1. Hf3TiSe8 (R-3m), sheet, 2 layers: r2SCAN+D3(BJ) calculated min. direct gap 0.416 eV
2. Al4AsSb3 (P3m1, no. 156), (11-20) facet, 10.6 Å film: HSE06 calculated min. direct gap 1.900 eV
3. Mg2SeTe (P4/mmm, no. 123): HSE06 calculated min. direct gap 1.674 eV
4. Sn5SSe4 (I4/mmm), (110) surface, 11.8 Å film: MS1 calculated min. direct gap 0.701 eV
5. CFLaN2 (P21/m, no. 11), (110) facet, 9.4 Å film: r2SCAN+rVV10 calculated min. direct gap 3.492 eV
6. H6NiSr (R-3m, no. 166), (11-20) facet, 7.0 Å film: HSE06 calculated min. direct gap 2.912 eV
7. Cd3Mg2Te5 (Imm2, no. 44): HSE06 calculated min. direct gap 2.145 eV; vs expt.: Cd0.6Mg0.4Te (alloy, F-43m): band gap 2.35 eV (film, 5 K)
8. InGaAsSb (P2221), (110) surface, 8.6 Å film: HSE12+SOC calculated min. direct gap 1.616 eV
9. Cl2Rb (I4/mmm, no. 139), (100) facet, 6.7 Å film: LDA calculated min. direct gap 1.647 eV
10. GaN4PZn2 (I-4, no. 82), (100) facet, 6.7 Å film: HSEsol (remark: doubtful: the cell's symmetry or starting geometry may have kept it from a lower structure) calculated min. direct gap 1.391 eV
11. Sb6SeTe8 (C2/m, no. 12), 2D form, 1 layer: HISS calculated min. direct gap 1.279 eV, hole effective mass (harmonic mean over directions) 0.229 m0
12. Ca2PF (Pmmn): HSE06 calculated min. direct gap 1.953 eV
13. InN3Sc2 (C2/c, no. 15), (010) facet, 9.6 Å film: HISS calculated min. direct gap 1.927 eV
14. AsCuMg (P63mc, no. 186): vdW-DF (remark: doubtful: the gap is so narrow that the bands may be crossed or inverted) calculated min. direct gap 0.036 eV
15. ClF2GeK (P21/m, no. 11), (010) facet, 5.9 Å film: vdW-DF-C09 calculated min. direct gap 4.099 eV
16. Pb3SSn2Te4 (R3m, no. 160), (11-20) facet, 4.4 Å film: HSE06 calculated min. direct gap 1.718 eV
17. MgNb2S4 (Pnnm), (100) surface, 14.3 Å film: HSE06 (remark: doubtful: the run may have ended in a false, metastable or unconverged electronic or spin state) calculated min. direct gap 0.230 eV
18. InSbSe (Cm, no. 8): HSE06+D3 calculated min. direct gap 1.926 eV
19. CaHgO2 (R-3m, no. 166): HSE12 calculated min. direct gap 4.705 eV
20. Cu2Se4SnTl2 (Fmm2, no. 42), (110) facet, 12.0 Å film: HSE06 calculated min. direct gap 1.436 eV
21. LuO3Y (R-3, no. 148), (0001) facet, 9.9 Å film: HSEsol calculated min. direct gap 3.859 eV
22. BaBi2F12 (P-1, no. 2), 2D form, 1 layer: HSE06+D3(BJ) calculated min. direct gap 5.248 eV
23. In3P2As (C2), (100) surface, 12.6 Å film: GW (G₀W₀@r2SCAN) calculated min. direct gap 1.819 eV
24. MgSe2Zn (Pna21, no. 33), (100) facet, 10.6 Å film: r²SCAN calculated min. direct gap 2.787 eV